Calculated properties

Task: estimate the rev-vdW-DF2 result for neutral V(Te) (site 8 of 8) in WTiMo₂Te₈ in P3m1, #156 (36-atom cell, from the pure elements).
Answer: defect formation energy 2.5 eV

Q: What does TPSS give for a neutral Pd vacancy in hcp Pd in P63/mmc (36-atom cell, from the pure elements) (remark: doubtful: it includes the strain energy of another functional's geometry)?
A: The defect formation energy is 1.4 eV.
When Pd (Fm-3m) is measured, the vacancy formation energy is 1.85 eV (by positron annihilation).

Q: What does PBE give for neutral Pd(S) in PdS₂ in Pbca, #61 (24-atom cell, S-rich) (remark: doubtful: it includes the strain energy of another functional's geometry)?
A: The defect formation energy is 1.9 eV.

Task: estimate the PBEsol result for neutral V(Ag) (next to 8 Ag, 2 In and 2 Sn) in Ag₆InSn in P4/mmm, #123 (32-atom cell, from the pure elements) (remark: doubtful).
Answer: defect formation energy 0.6 eV

Q: What does TPSS give for neutral Hᵢ in PdAu in R3̄m, #166 (32-atom cell, Au-rich) (remark: doubtful: it includes the strain energy of another functional's geometry)?
A: The defect formation energy is 0.0 eV.

Task: estimate the PET-MAD-S 1.6 (machine-learned potential) result for neutral V(Pb) (next to 3 S and 3 Se) in Pb₃SSeTe in P3m1, #156 (24-atom cell, from the pure elements).
Answer: defect formation energy 1.7 eV

Q: What does PBEsol give for neutral Oᵢ in bixbyite In₂O₃ in Ia3̄, #206 (40-atom cell, O-rich) (remark: doubtful: it includes the strain energy of another functional's geometry)?
A: The defect formation energy is 1.3 eV.

Task: estimate the LDA result for neutral As(Sb) (site 2 of 4) in In₃Al₃As₂Sb₄ in P3m1, #156 (48-atom cell, from the pure elements) (remark: doubtful: it includes the strain energy of another functional's geometry).
Answer: defect formation energy -0.1 eV

Q: What does PBE+D3 give for neutral Nᵢ in beta-Ge₃N₄ in P6₃/m, #176 (28-atom cell, Ge-rich) (remark: doubtful: it includes the strain energy of another functional's geometry)?
A: The defect formation energy is 4.6 eV.

Q: What does PET-OMat-S (machine-learned potential) give for a neutral Ge vacancy (site 2 of 2) in K3AuGe4 in Pmmn (32-atom cell, from the pure elements)?
A: The defect formation energy is 1.3 eV.

Task: estimate the WC result for neutral Seᵢ in Be₄TeSe₃ in P4̄3m, #215 (32-atom cell, from the pure elements) (remark: doubtful: it includes the strain energy of another functional's geometry).
Answer: defect formation energy 2.4 eV

Task: estimate the vdW-DF-C09 result for neutral V(Se) in Na₂SeO₃ in P321, #150 (36-atom cell, from the pure elements) (remark: doubtful: it includes the strain energy of another functional's geometry).
Answer: defect formation energy 6.5 eV

Task: estimate the PBE result for neutral V(Ga) in CuGaI₄ in I4̄, #82 (30-atom cell, from the pure elements) (remark: doubtful: it includes the strain energy of another functional's geometry).
Answer: defect formation energy 3.2 eV

Q: What does PBEsol give for neutral V(B) (site 2 of 2) in TiNbB₂ in Amm2, #38 (28-atom cell, from the pure elements)?
A: The defect formation energy is 3.5 eV.

Task: estimate the AM05 result for neutral Hfᵢ in Hf₃ZrO₈ in I4̄2m, #121 (24-atom cell, from the pure elements) (remark: doubtful: it includes the strain energy of another functional's geometry).
Answer: defect formation energy 3.6 eV

Task: estimate the PBEsol result for neutral Cuᵢ in beta-Ag₂Te (24-atom cell, Te-rich).
Answer: defect formation energy 0.9 eV